First-principles data

Li3Na2O5Sb in Cm, monoclinic / PBEsol / volume: 11.2 A^3/atom
Br6Li2U in P-31c, trigonal, isolated sheet, 2-layer slab / HISS (remark: not the ground state; doubtful) / calculated energy gap: 4.37 eV
CsIrS2 in P6_3/mmc, hexagonal / HSE06 (remark: doubtful: it includes the strain energy of another functional's geometry) / ΔEf: -0.81 eV/atom
AgBiOSe in P4/nmm, tetragonal / r2SCAN+D3(BJ)-ATM / calculated energy gap: 0.76 eV; vs measured: band gap 0.96 eV (powder, optical characterization)
HgO2Rb2(110) surface in I4/mmm, tetragonal, 8.7 Å thick / PBEsol / surface formation energy: 0.16 J m-2
CrW3(110) surface in Fm-3m, cubic, 8.7 Å thick / r2SCAN+rVV10 / work function Φ: 4.97 eV
MoPt4(100) surface in I4/m, tetragonal, 9.3 Å thick / r2SCAN / electronic DOS in a window of about ±0.2 eV centered on the Fermi energy: 0.828 states/eV per atom
Au2CuLa in Cmcm, orthorhombic / r2SCAN / average distance d_avg from Cu to the 12 nearest atoms: 3.078 angstrom
Ga2S4Sr in I422, tetragonal / r2SCAN / elastic constant C33: 122.6 GPa / elastic constant C44: 24.67 GPa / Voigt-Reuss-Hill Poisson ratio ν_VRH: 0.239 / vL (polycrystal): 4.539 km s⁻¹ / shear sound speed (polycrystalline): 2.657 km s⁻¹ / Debye temperature (elastic): 305.1 K
Cd3Hg2STe4(010) surface in P1, triclinic, 9.0 Å thick / r2SCAN / electron affinity (EA): 4.04 eV
NbRuCo, (11-20) film, about 8 Å thick, with Cu for the outermost Co / rev-vdW-DF2 / calculated energy gap: 0.00 eV
Ag2HfZr(110) surface in P4mm, tetragonal, 7.3 Å thick / r2SCAN+SOC / work function Φ: 4.18 eV
AgScSe2(100) surface in P2_12_12_1, orthorhombic, 4.0 Å thick / r2SCAN+D3(BJ) / ionisation energy: 6.01 eV
LiO2RbZn(110) surface in C2/m, monoclinic, 12.7 Å thick / PBEsol / surface formation energy: 0.84 J m-2
Ba2LaO6Ru in R-3, rhombohedral, arsenic dopant on an oxygen site (As(O)), 1/18 substitution / r2SCAN (remark: not the ground state) / average nearest-neighbor distance at the doped site: 1.870 angstrom / volumetric strain based on volume per atom: 5.002 %
CGe5Si2 in Cm, monoclinic, neutral lithium in an interstitial position (Li(i)), pure-element reservoirs, 32-atom supercell / r2SCAN / E_form: 0.11 eV